Simulation summary

Formula  Space group  Case  Method  Result  observed
tetragonal Ir₃Si (112) surface  I4/mcm  -  GGA-PBEsol  specific surface energy 2.97 J m-2  -
rhombohedral SnSc₂Te₄  R-3m  -  vdW-DF3-opt2  heat of formation -0.91 eV per atom  -
orthorhombic ZrSc₂N₃  Immm  -  r²SCAN  lowest principal value of ρ_e-ph at 300 K from r2SCAN with any correction for spin-orbit interaction 10.44 uOhm cm  -
orthorhombic CuMgAs  Pnma  -  HSE  computed band gap E_g 0.45 eV  -
tetragonal Bi₂La₄O  I4/mmm  -  r2SCAN+rVV10  modulus of rigidity 30 GPa; tensile modulus 78 GPa  -
orthorhombic titanium oxysulfate  Pnma  -  HSEsol  heat of formation -2.24 eV per atom  TiO(SO4) (phase not stated): formation enthalpy = -1637 kJ/mol (298 K)
tetragonal manganese gallium selenide  I-4  -  r2SCAN+rVV10  max. atomic moment 4.27 Bohr magnetons; μ_0M_s 0.00 T; lowest energy among non-FM spin configurations, referenced to FM -9 meV per magnetic atom  ordered moment = 4.8 μB (for Mn, neutron powder diffraction at 4.2 and 3 K)
Sc2SiSe  Cmcm  -  r²SCAN  total magnetic moment per atom 0.00 μ_B/atom  -
rhombohedral Co₄MnTi₃ (01-15) surface  R-3m  -  r²SCAN  specific surface energy 2.65 J m-2  -
rhombohedral sodium gallate  R-3m  wavelength: 589  HSE  refractive index n at 589 nm from the HSE06 band structure 1.77; optical birefringence at a wavelength of 589 nm based on the HSE06 electronic structure 0.068  -
triclinic Al₃Ca₃N₅  P-1  -  r²SCAN  heat of formation -1.41 eV per atom  -
tetragonal Hg₂GeSe₄  I-4  -  HSE06, on the structure from r2SCANh  ε_∞ (HSE06) 8.17  -
Ni3Sn2  Pnma  -  r²SCAN  total magnetic moment per atom 0.00 μ_B/atom  -
monoclinic Fe₂Ho₂Si₂C  C2/m  -  r2SCAN+DMFT at 600 K with a fixed double counting, paramagnetic, from the conductivity under 0.5 eV  ħω_p (DMFT, σ(ω) integrated from 0 to 0.5 eV) 2.73 eV  -
tetragonal ordered CuIn₀.₅Al₀.₅S₂  I-4  -  Boltzmann equation in r2SCAN  ratio of largest to smallest principal lattice thermal conductivity at 300 K from the phonon Boltzmann equation at the r²SCAN level 1.10; minimum over directions of the lattice thermal conductivity κ_l at 300 K from r2SCAN Boltzmann transport 5.88 W/(m K); mean relative phonon linewidth at 300 K (r2SCAN) 3.6 %; average lattice thermal conductivity at 300 K from the Boltzmann transport equation with r2SCAN 6.29 W/(m K)  -
trigonal InSiSe₃  P-31m  -  r2SCAN+rVV10  κ_L along a at 300 K (BTE, r2SCAN) 4.24 W/(m K); lattice thermal cond. κ_latt ∥ b (T = 300 K, r2SCAN, Boltzmann eq.) 4.24 W/(m K); lattice thermal conductivity along the c axis at 300 K (BTE, r2SCAN) 1.51 W/(m K); thermal-conductivity-weighted median phonon mean free path at 300 K from r2SCAN BTE calculations 54.5 nm; average LTC at 300 K excluding isotope scattering, from r2SCAN Boltzmann transport calculations 3.37 W/(m K); four-phonon contribution to the total scattering rate of heat-carrying phonons at 300 K (BTE, r2SCAN) 5.7 %  -